At the r²SCAN+D3(BJ) level, NbOI2 in C2 shows an average interlayer spacing of 7.426 Å. According to LDA, MoGeSi in Pmn2_1 has a formation enthalpy of -0.39 eV/atom. According to GGA-PBEsol, the (110) Zr4TaC5 surface in I4/mmm (6.9 Å film) has a WF of 3.75 eV. In the lab, Cu2O (Pn-3m) shows a = 4.27 Å (cubic, 300 K). According to GGA-PBE, cuprite Cu2O has a unit-cell parameter a of 4.295 Å. According to GGA-PBEsol, the (001) pyrite FeS2 surface (10.7 Å film) (remark: doubtful) has a surface energy σ of 1.37 J/m^2. According to GGA-PBEsol, a Mg atom occupying an Ag lattice site in AgLi5AlSn in R3m (1 in 4) has a unit-cell parameter a of 4.586 Å, a lattice constant c of 22.53 Å, a doped-site bond distance d_avg, averaged over the 14 nearest neighbours of 3.039 Å and an atomic volume change ΔΩ/Ω_0 of 1.787 %. At the PBE+D3(BJ) level, a sheet of Sb6STe8 in C2/m (1 layer) shows a m_e* of 0.11 m0. According to GGA-PBEsol, a 2D slab of ordered PbS0.25Se0.5Te0.25 has a computed band gap E_g of 1.07 eV. At the HSE06@PBE level, a 2D slab of BiSb3S3Te3 in Cm (2 layers) (remark: doubtful) shows a valence band maximum below the vacuum level of 5.39 eV. At the LAK level, a slab model of the (100) surface of Mg2Ge3O8 (about 10 Å thick (on the ordered crystal's own axes), with Zn for the outermost Mg) shows an EA of 3.24 eV. At the GGA-PBEsol level, NaGaSiGeO6 in C2 shows a mean interatomic distance between silicon and its 4 nearest neighbouring atoms of 1.643 Å and a mean interatomic distance between germanium and its 4 nearest neighbouring atoms of 1.754 Å. At the LDA level, a neutral Ga vacancy (next to 1 N) in Ga2NP in P3m1 (36-atom cell) shows a density of states N(E) averaged over approximately E_F ± 0.4 eV of 0.127 states/eV per atom. At the PET-OMat-S (machine-learned potential) level, MoRu in P-6m2 shows a volume of 14.7 Å³/atom. According to GGA-PBE, Al7Ga2P3As6 in Cm has a volume of 22.7 Å³/atom. At the vdW-DF-cx level, Zn6SeS2Te3 in P31m (remark: doubtful: the gap is so narrow that the bands may be inverted) shows a m_e* of 0.08 m0. According to LDA, ZnSnCTe in R3m has a computed band gap E_g of 0.00 eV. At the PBEsol+D3(BJ) level, the (001) surface of orthorhombic SrSnO3 in Pnma (8.7 Å film) shows an EA of 4.75 eV. At the PET-OMAD-S (machine-learned potential) level, a S atom occupying a C lattice site in Si3C in R-3m (1 in 8) (remark: doubtful: the cell, or its vacuum, may be too small for this result) shows a ΔE_sub of -0.24 eV. At the GGA-PBE level, the (11-20) ordered In0.2Ga0.2Al0.6As surface in R3m (4.1 Å film) shows a mean nearest-neighbour distance of 2.442 Å, an extent of the slab's atomic coordinates along the surface normal of 2.922 Å and a minimum distance between any two atoms of 2.411 Å. According to GGA-PBE, monoclinic InGaO3 has a m_e* of 0.17 m0. At the HSE06@PBE level, GaAl2Sb2As in Imm2 shows a computed direct band gap of 1.219 eV. According to GGA-PBE, the (100) ordered Ta0.5Nb0.5N surface in Imm2 (5.9 Å film) has a WF of 3.74 eV. At the optB88-vdW level, a neutral Ta vacancy in TaTi3N4 in P-3m1 (32-atom cell, from the pure elements) (remark: doubtful: it includes the strain energy of another functional's geometry) shows a ΔE_f of 2.32 eV. According to GGA-PBEsol, a neutral Si vacancy (next to 2 Ge and 2 Si) in ordered Ge0.7Si0.3 in Imm2 (30-atom cell, Si-rich) (remark: doubtful) has a ΔE_f of 2.59 eV. According to MACE-MPA-0 (machine-learned potential), MgHg2S2Se in P3m1 has a volume of 27.1 Å³/atom. At the HSE06@PBE level, the (001) orthorhombic BaCl2 surface in Pnma (4.7 Å film) shows a valence band maximum below the vacuum level of 8.76 eV. In experiments on bulk Na2Zn2S3 (C2/c), the band gap is 3.6 eV (powder, diffuse reflectance). According to SCAN, the (010) Na2Zn2S3 surface in P2_1/c (3.5 Å film) has a computed band gap E_g of 3.09 eV. Experiment gives GaTe (C2/m) an ionisation energy of 4.95 eV. According to HSE06@PBE, a 2D slab of m-GaTe (2 layers) has a valence band maximum below the vacuum level of 5.20 eV. According to PBE+D3(BJ), a 2D slab of BaZrTe6 in Amm2 (2 layers) (remark: doubtful) has a cleavage energy of 0.47 J/m^2. At the PBE+D2 level, the (110) Li4NH surface in I4_1/a (6.8 Å film) (remark: doubtful: it includes the strain energy of another functional's geometry) shows a surface energy σ of 1.06 J/m^2. According to GGA-PBE, TaNbSe3 in P2_1/m has a volume of 20.6 Å³/atom. At the GGA-PBE level, the (11-20) surface of Ga4P2AsSb in R3m (6.1 Å film) shows an EA of 4.73 eV.